Calculated properties

LDA predicts that SnCuHf [No. 186] (remark: doubtful: it includes the strain energy of another functional's geometry) has a formation energy of -0.34 eV atom⁻¹.
HSE12+SOC gives Na3TeF [No. 221] ((001) in-plane biaxial strain of -1.6%) an atomic volume of 20.0 A^3/atom.
r²SCAN predicts that Au2InScSe3S [P1] has a total (electronic + ionic) dielectric constant of 16.0.
GGA-PBEsol gives Mg2SrPAs [No. 156] a B0 of 54 GPa.
GGA-PBEsol gives ordered Ba0.5Ca0.5F [No. 166] (under uniaxial strain of -0.8% in the [11-20] direction) a calculated band-gap energy of 0.00 eV.
SevenNet-0 (machine-learned potential) predicts that Mo3Nb3Pt2 [R32] has a B0 of 230 GPa.
GGA-PBEsol predicts that AlAgMo3Nb3 [No. 25] (remark: doubtful) has an intrinsic resistivity at 300 K of 107.0 μΩ·cm.
r²SCAN gives Ga2Cu2SeSTe2 [No. 5] an atomic volume of 23.6 A^3/atom.
PET-OMat-S+D3(BJ) (machine-learned potential) gives HfK2Cl2I4 [No. 12] a formation energy of -1.75 eV atom⁻¹.
PET-OMAD-S (machine-learned potential) gives ordered Sc0.75Al0.25N [No. 65] a formation energy of -1.84 eV atom⁻¹.
PET-OMat-S (machine-learned potential) predicts that Cd2HgS2Te [Imm2] (+3% biaxial strain in the (010) plane) has an E_strain of 12.30 meV/atom and an average in-plane stress (tensile positive) of 2.207 GPa.
r²SCAN predicts that Ta5Nb [No. 65] has a lattice parameter a of 3.301 angstrom, a lattice parameter b of 14.04 angstrom, a c lattice constant of 4.674 angstrom, a crystal density of 15.30 g/cm³, an average nearest-neighbor distance of 2.856 angstrom and an average nearest-neighbor distance around Ta (CN = 8) of 2.863 angstrom.
r²SCAN+SOC predicts that Pd2SrSiP [No. 107] has an atomic volume of 18.0 A^3/atom.
HISS gives HgRb4P2 [No. 166] a calculated min. direct gap of 1.730 eV and a directional harmonic mean hole mass ⟨1/mh*⟩⁻¹ of 1.960 m_e.
r²SCAN predicts that PInO3 [No. 36] has a crystal density of 4.799 g/cm³, an average nearest-neighbor distance of 1.665 angstrom, a lattice parameter a of 5.345 angstrom, a lattice parameter b of 7.407 angstrom, a c lattice constant of 6.775 angstrom and an average nearest-neighbor distance at the 5-coordinate P site of 2.069 angstrom.
r²SCAN predicts that Cs2SiCl5I [No. 107] has a CBM effective mass of 0.62 m_e.
HSE06 predicts that cesium lead tribromide [No. 167] ((0001) in-plane biaxial strain of -3%) has a strain perpendicular to the (0001) plane of 4.488 %.
r²SCAN+rVV10 predicts that chalcopyrite MgGeSb2 has an atomic volume of 31.0 A^3/atom.
r²SCAN gives AlGa6P3As4 [No. 160] an atomic volume of 21.7 A^3/atom.
LDA gives Sn6S5Se [P-3m1] a formation energy of -0.47 eV atom⁻¹.
GGA-PBEsol predicts that spinel zinc gallium oxide (at 1.5 GPa) has a frequency of the lowest Γ-point optical mode (negative values denote imaginary frequencies) of 127.1 cm^-1, a Tr(κL)/3 at 300 K of 24.46 W/m·K and a mean phonon thermal conductivity κph at 300 K, excluding phonon-isotope scattering of 24.85 W/m·K. When ZnGa2O4 (Fd-3m) at ambient pressure is measured, the thermal conductivity is 22.9 W/(m K) (single crystal, 295 K, 2-omega method).
r²SCAN predicts that AuTiB [No. 63] has a crystal density of 11.23 g/cm³, an average nearest-neighbor distance of 2.155 angstrom, a lattice parameter a of 3.362 angstrom, a lattice parameter b of 14.54 angstrom, a c lattice constant of 3.092 angstrom and an average nearest-neighbor distance at the 10-coordinate Au site of 2.797 angstrom.
r²SCAN predicts that Fe2GaV [Fm-3m] (-2.25% biaxial strain in the (001) plane, other dimensions held) has a density of states within about 0.2 eV of the Fermi energy of 0.037 states/eV per atom and an average in-plane stress (tensile positive) of -14.62 GPa.
HSE06 gives Ga2AlAs3 [I-4m2] (at 1 GPa) a calculated min. direct gap of 1.864 eV.
GGA-PBEsol predicts that LaNi2P2 [I4/mmm] (+2% biaxial strain in the (001) plane, other dimensions held) has an intrinsic resistivity at 300 K of 30.4 μΩ·cm. Measurements on unstrained LaNi2P2 (I4/mmm) find a resistivity of 152 μΩ cm (polycrystal, 300 K, four-probe ac).
r²SCAN gives InHg2AgSe4 [No. 121] ((001) in-plane biaxial strain of -3%) an E_strain of 6.213 meV/atom and an average in-plane stress (tensile positive) of -1.180 GPa.
GAM gives HfZr2TiN4 [Pmmm] a formation energy of -1.01 eV atom⁻¹.
r²SCAN+D3(BJ)-ATM predicts that HgZn3SeTe3 [Pmm2] (remark: without LO-TO splitting) has a top zone-centre optical mode of 196 cm^-1.
r²SCAN gives LiH [R3m] (remark: without LO-TO splitting) a top zone-centre optical mode of 1160 cm^-1. Experimentally, LiH (Fm-3m) has a highest zone-centre phonon of 590.4 cm⁻¹ (zone-centre TO phonon).
LDA (VWN) predicts that V2Mo [I4/mmm] has a calculated band-gap energy of 0.00 eV.
GGA-PBEsol gives RhAlMo2 [No. 65] (using the Mo2IrRh cell parameters) a density of states within about 0.2 eV of the Fermi energy of 0.770 states/eV per atom, an avg. Fermi velocity vF of 3.669 10⁵ m/s, an intraband plasma frequency ωp (isotropic average) of 5.475 eV and a ⟨ρλ⟩ (orientational average) of 8.842 10⁻¹⁶ Ω m².
GGA-PBEsol predicts that Ga4N3P [No. 156] has an atomic volume of 13.3 A^3/atom.